Compound  Symmetry  Case  Theory  Remark  Result  lab value
CrOBr  -  sheet  DFT (PBE)  -  magnetic moment per atom 1.00 Bohr magnetons per atom  -
RhPd2  P-3m1  (0001) slab, 6.7 Å film  DFT (LDA)  -  WF 5.44 eV  -
Cd2HgZnSe4  P3m1  neutral Zn vacancy, 32-atom cell, from the pure elements  PBEsol+D3  doubtful: it includes the strain energy of another functional's geometry  energy of formation 2.95 eV  -
InGaO3  R-3  -  DFT (PBEsol)  -  atomic volume 11.2 Å³/atom  InGaO3 (P63/mmc): volume = 11.42 Å³/atom (diffraction)
BaSr2Ti3O9  P-3m1  -  rigid-ion Morse (force field)  -  transverse acoustic velocity vT in polycrystalline form 4.142 km/s; ΘD (elastic) 593.7 K  -
monoclinic CoAs2  -  (010) slab, 11.6 Å film  r²SCAN+rVV10  -  electron affinity χ 4.96 eV  -
CuAsS  -  (001) film, about 11 Å thick  hybrid DFT (HSE06)  doubtful: this k-mesh is coarse for a metal  WF 5.05 eV  -
PbSiGe10  P1  -  DFT (PBEsol)  -  average nearest-neighbor distance around Si (CN = 4) 2.462 angstrom  -
LaAlGe  I41md  (110) surface, 6.0 Å film  SevenNet-0 (machine-learned potential)  -  surface energy σ 0.76 J m-2  -
Li2HfF6  P-31m  (10-10) slab, 4.3 Å film  DFT (PBEsol)  -  average nearest-neighbour interatomic distance 1.938 angstrom; film thickness t from the outermost nuclear positions 2.805 angstrom; shortest interatomic distance 1.899 angstrom  -
In5PAs4  Cm  Ga dopant on an In site (GaIn) (site 2 of 5), 1 in 15  hybrid DFT (HSE06)  -  calculated max. energy gap near EF 0.617 eV; calculated E_LUMO − E_HOMO 0.617 eV  -
SnGeO4  P-421m  (100) surface, 4.6 Å film  DFT (r2SCAN)  -  average nearest-neighbour interatomic distance 1.802 angstrom; film thickness t from the outermost nuclear positions 4.489 angstrom; shortest interatomic distance 1.733 angstrom  -
MgZnO2  P3m1  (11-20) surface, 9.9 Å film  DFT (PBE)  -  ionization potential 5.77 eV  -
W2HfTiO8  Cmm2  -  DFT (LDA)  -  N(E) within ~0.4 eV of EF 0.432 states/eV per atom  -
MoReS2Se2  Cm  -  PBE+D3(BJ)  -  N(E) within ~0.2 eV of EF 0.426 states/eV per atom  -
PbFCl-type BaFCl  -  (100) slab, 11.1 Å film  DFT (LDA)  doubtful: it includes the strain energy of another functional's geometry  surface energy σ 0.56 J m-2  -
Hf2PbSi3N8  Pm  -  DFT (r2SCAN)  -  calculated energy gap 1.02 eV  -
GaAlPSb  P3m1  (11-20) slab, 4.1 Å film  DFT (PBE)  -  electron affinity χ 3.82 eV  -
In3Al3SbP2As3  P31m  Zn substituting for Al, 1 in 9  r²SCAN+SOC  doubtful: it includes the strain energy of another functional's geometry  energy of substitution 1.03 eV  -
GeSi2N4  P2_1/m  (010) slab, 5.9 Å film  DFT (PBEsol)  -  surface energy σ 2.50 J m-2  -
In2PAs  I-42d  (110) slab, 8.6 Å film  DFT (PBE)  -  electron affinity χ 4.08 eV  -
GeCrTe3  -  Ga substituting for Cr in a sheet, 1 in 6  rSCAN  -  electron affinity χ 4.69 eV  -
CdTe  -  (110) film, about 9 Å thick, with Se for the outermost Te  DFT (PBE)  -  ionization potential 5.49 eV  -
pilsenite (Bi4Te3)  R-3m  (11-20) slab, 11.1 Å film  DFT (PBEsol)  -  surface energy σ 0.51 J m-2  -
Al4As3Sb  Cm  (010) slab, 4.1 Å film  HSE06@PBE  -  calculated energy gap 2.44 eV  -
WGeSi  I4mm  Al dopant on a Si site (AlSi), 1 in 9  DFT (r2SCAN)  -  N(E) within ~0.4 eV of EF 0.190 states/eV per atom  -
Ge5Si2C  P3m1  In dopant on a Ge site (InGe) (site 4 of 5), 5% In  GFN1-xTB (tight binding)  -  N(E) within ~0.4 eV of EF 0.178 states/eV per atom  -
TiSiO4  P321  N dopant on an O site (NO) (next to 1 Si and 1 Ti), 12.5% N  DFT (PBEsol)  doubtful  maximum site-projected spin moment 0.274 μ_B  -
AuCuSb2  P-3m1  -  DFT (PBE)  -  lattice parameter a 4.356 angstrom; cell length c 5.354 angstrom; crystallographic density Dx 9.515 g/cm3; average nearest-neighbour interatomic distance 2.734 angstrom; shortest interatomic distance 2.677 angstrom  -
MoSeTe  P63mc  sheet, 2 layers  DFT (r2SCAN)  doubtful  mh* (harmonic average over directions) 1.984 mₑ  -
tetragonal scheelite BiVO4  I4_1/a  (001) slab, 5.8 Å film  PBE+U  -  surface energy σ 0.40 J m-2  -
Ti2PBr  P-6m2  under +2% of biaxial strain in the (0001) plane (on the ordered crystal's own axes)  DFT (r2SCAN)  -  N(E) within ~0.4 eV of EF 0.869 states/eV per atom  -